{"compound": "ilmenite-type zinc metatitanate", "space_group": "R-3, no. 148", "method": "r2SCAN+rVV10", "formation enthalpy [eV atom⁻¹]": -2.71, "experiment": "formation enthalpy = -309.1 kcal/mol (298 K)"}
{"compound": "BaAuSF", "space_group": "Cmme, no. 67", "method": "r2SCAN+rVV10", "ρ [g/cm³]": 7.34, "energy relative to competing phases [meV per atom]": -41, "cohesion energy [eV atom⁻¹]": 4.79}
{"compound": "silver antimony sulfide", "space_group": "Fd-3m, no. 227", "method": "r2SCAN+rVV10", "atomic volume [Å^3/atom]": 21.0, "experiment": "AgSbS2 (C2/c): volume = 23.17 Å³/atom (diffraction)"}
{"compound": "antiperovskite K3OBr", "method": "r2SCAN+rVV10", "ρ [g/cm³]": 2.59, "energy relative to competing phases [meV per atom]": 3, "cohesion energy [eV atom⁻¹]": 2.94}
{"compound": "In3NbOF5", "space_group": "P1, no. 1", "method": "the learned potential PET-MAD, at its own relaxed structure and not DFT's", "equilibrium volume predicted by a machine-learned interatomic potential [Å^3/atom]": 17.80, "ML-potential energy of formation for structures optimised with the same potential [eV atom⁻¹]": -2.316, "MLIP energy above competing phases (MLIP-relaxed structures) [meV per atom]": 76}
{"compound": "CuZrTaS5", "space_group": "P2_1/m, no. 11", "method": "r2SCAN+rVV10", "me* [m0]": 0.61}
{"compound": "Na2CaSbH", "space_group": "P4/mmm", "method": "r2SCAN+rVV10", "electron DOS mass [m0]": 0.80, "smallest principal value of the conduction-band effective mass tensor [m0]": 0.44, "heaviest principal electron mass [m0]": 0.47, "energy separation to the next conduction band at the CBM [eV]": 0.00, "density of states effective mass of holes mdh [m0]": 0.94, "hole effective mass in the lightest direction [m0]": 0.36}
{"compound": "CsPbSb", "space_group": "Cmc21", "system": "temperature: 600, doping: 20", "method": "r²SCAN", "two-signed thermopower at 600 K [uV/K]": 37, "ratio of best-axis to polycrystalline power factor (p-type)": 1.28}
{"compound": "HfTa10O25", "space_group": "P-4m2, no. 115", "method": "r²SCAN", "remark": "the magnetic order is undecided", "maximum atomic magnetic moment μ_max [Bohr magnetons]": 0.07, "magnetization [T]": 0.01, "abs(P(EF)) [%]": 17, "ferromagnetic stabilization energy relative to the lowest competing magnetic order [meV per magnetic atom]": 0.0}
{"compound": "LuCuCd2Se4", "space_group": "P3m1, no. 156", "system": "temperature: 300, bands: hse06, carriers: electrons, doping: 19", "method": "strained cells' stresses (r2SCAN+rVV10)", "longitudinal elastic modulus (AMSET input) [GPa]": 85}
{"compound": "CdI2-type MgI2", "space_group": "P-3m1", "method": "r²SCAN", "electron DOS mass [m0]": 1.91, "smallest principal value of the conduction-band effective mass tensor [m0]": 0.40, "heaviest principal electron mass [m0]": 1.26, "energy separation to the next conduction band at the CBM [eV]": 1.63, "hole density-of-states effective mass (r2SCAN) [m0]": 1.81, "hole effective mass in the lightest direction [m0]": 0.53}
{"compound": "CuTa2Se5", "space_group": "Cmcm, no. 63", "method": "r2SCAN+rVV10, from the Fermi surface", "mean plasma frequency [eV]": 2.66}